K4BeP2 in R-3m, rhombohedral / GGA-PBEsol / c33: 48.39 GPa / c44: 4.65 GPa / Poisson's ratio (Hill): 0.300 / longitudinal sound velocity vl (polycrystalline): 4.229 km s⁻¹ / transverse acoustic velocity vT in polycrystalline form: 2.262 km s⁻¹ / Debye temperature from elastic constants: 238.5 K
PdZnF6 in R-3, rhombohedral / GGA-PBEsol / c33: 93.19 GPa / c44: 44.06 GPa / Poisson's ratio (Hill): 0.219 / longitudinal sound velocity vl (polycrystalline): 3.939 km s⁻¹ / transverse acoustic velocity vT in polycrystalline form: 2.362 km s⁻¹ / Debye temperature from elastic constants: 338.4 K
CaAl2Si2-type BaCd2As2 in P-3m1, trigonal / GGA-PBEsol / c33: 85.46 GPa / c44: 23.57 GPa / Poisson's ratio (Hill): 0.268 / longitudinal sound velocity vl (polycrystalline): 3.747 km s⁻¹ / transverse acoustic velocity vT in polycrystalline form: 2.110 km s⁻¹ / Debye temperature from elastic constants: 233.8 K
TaWGe4 in P4/mmm, tetragonal / r²SCAN / c33: 380.5 GPa / c44: 172.9 GPa / polarization-averaged intraband plasma energy: 4.062 eV / ab-plane unscreened plasma frequency: 4.602 eV / ωp ∥ c: 2.670 eV / ρ0λ averaged over transport directions: 20.16 10⁻¹⁶ Ω m²
α-Mg / GGA-PBEsol / c33: 70.69 GPa / c44: 19.26 GPa / Poisson's ratio (Hill): 0.273 / longitudinal sound velocity vl (polycrystalline): 6.021 km s⁻¹ / transverse acoustic velocity vT in polycrystalline form: 3.365 km s⁻¹ / Debye temperature from elastic constants: 395.0 K [observed: C33 = 61.7 GPa (hexagonal, single crystal, 293 K, ultrasonic), C44 = 16.6 GPa (single crystal, 298 K, adiabatic), Poisson's ratio = 0.29 (hcp, polycrystal), longitudinal speed of sound = 5.77 km/s (polycrystal, 295 K), transverse speed of sound = 3.15 km/s (ultrasonic), Debye temperature = 330 K (average value)]
SrPd2Si2 in I4/mmm, tetragonal / GGA-PBEsol / c33: 153.2 GPa / c44: 60.05 GPa / Poisson's ratio (Hill): 0.300 / longitudinal sound velocity vl (polycrystalline): 5.037 km s⁻¹ / transverse acoustic velocity vT in polycrystalline form: 2.692 km s⁻¹ / Debye temperature from elastic constants: 340.8 K
GaBNP in P3m1, trigonal, +3.6% biaxial strain in the (0001) plane / GGA-PBEsol / c33: 389.4 GPa / c44: 81.50 GPa / energy difference ΔE with respect to the unstrained lattice: 35.93 meV per atom / mean biaxial stress (tension positive): 12.89 GPa / Poisson's ratio (Hill): 0.170 / longitudinal sound velocity vl (polycrystalline): 8.055 km s⁻¹
Fe2ZrSi2 in I4/mmm, tetragonal / GGA-PBEsol / c33: 292.4 GPa / c44: 107.2 GPa / Poisson's ratio (Hill): 0.295 / longitudinal sound velocity vl (polycrystalline): 7.108 km s⁻¹ / transverse acoustic velocity vT in polycrystalline form: 3.832 km s⁻¹ / Debye temperature from elastic constants: 535.9 K
TaNbMoC2 in R3m, rhombohedral / GGA-PBEsol / c33: 479.4 GPa / c44: 142.8 GPa / polarization-averaged intraband plasma energy: 5.660 eV / ab-plane unscreened plasma frequency: 5.264 eV / ωp ∥ c: 6.379 eV / ρ0λ averaged over transport directions: 8.687 10⁻¹⁶ Ω m²
Al3N2P in P3m1, trigonal / r²SCAN / c33: 344.8 GPa / c44: 63.78 GPa / ωp ∥ c: 1.387 eV / ρ0λ averaged over transport directions: 72.27 10⁻¹⁶ Ω m² / in-plane ρλ product: 60.29 10⁻¹⁶ Ω m² / Poisson's ratio (Hill): 0.273
Nb2CAs MAX phase in P6_3/mmc, hexagonal / GGA-PBEsol / c33: 361.9 GPa / c44: 183.6 GPa / Poisson's ratio (Hill): 0.252 / longitudinal sound velocity vl (polycrystalline): 7.040 km s⁻¹ / transverse acoustic velocity vT in polycrystalline form: 4.052 km s⁻¹ / Debye temperature from elastic constants: 555.5 K [observed: Debye temperature = 520 K (211 MAX phase, calorimetric)]
YLuCo6B4 in P6/mmm, hexagonal / GGA-PBEsol / c33: 337.7 GPa / c44: 146.6 GPa / highest Γ-point phonon frequency of the simulation cell: 668.0 cm-1 / alloy formation enthalpy from the P6/mmm parent compounds YCo3B2 and LuCo3B2: 0.882 meV per atom / Poisson's ratio (Hill): 0.256 / longitudinal sound velocity vl (polycrystalline): 6.823 km s⁻¹
In2BAsSb2 in I-4m2, tetragonal / GGA-PBEsol / c33: 98.44 GPa / c44: 35.81 GPa / Poisson's ratio (Hill): 0.312 / empirically predicted hardness HV: 3.894 GPa / longitudinal sound velocity vl (polycrystalline): 4.013 km s⁻¹ / transverse acoustic velocity vT in polycrystalline form: 2.099 km s⁻¹
alpha-GeTe in R3m, rhombohedral, at 0.5 GPa / GGA-PBEsol / c33: 61.11 GPa / c44: 44.72 GPa / Poisson's ratio (Hill): 0.201 / longitudinal sound velocity vl (polycrystalline): 3.822 km s⁻¹ / transverse acoustic velocity vT in polycrystalline form: 2.337 km s⁻¹ / Debye temperature from elastic constants: 259.7 K [observed: GeTe (R3m) at ambient pressure: Poisson's ratio = 0.27 (resonant ultrasound spectroscopy at room temperature), Debye temperature = 166 K (calorimetric, low-temperature limit); GeTe (rhombohedral, R3m) at ambient pressure: longitudinal speed of sound = 3.384 km/s (ceramic, 300 K, ultrasonic flaw detector), transverse speed of sound = 1.959 km/s (ceramic, 300 K, ultrasonic flaw detector)]
CaCu5-type LaCu5 / GGA-PBEsol / c33: 167.6 GPa / c44: 33.80 GPa / Poisson's ratio (Hill): 0.358 / longitudinal sound velocity vl (polycrystalline): 4.374 km s⁻¹ / transverse acoustic velocity vT in polycrystalline form: 2.055 km s⁻¹ / Debye temperature from elastic constants: 278.0 K [observed: Debye temperature = 258.9 K (Haucke compound, polycrystal, calorimetric, low-temperature calorimetry)]
Sr2NH in R-3m, rhombohedral / GGA-PBEsol / c33: 63.71 GPa / c44: 25.41 GPa / Poisson's ratio (Hill): 0.212 / longitudinal sound velocity vl (polycrystalline): 4.593 km s⁻¹ / transverse acoustic velocity vT in polycrystalline form: 2.776 km s⁻¹ / Debye temperature from elastic constants: 340.8 K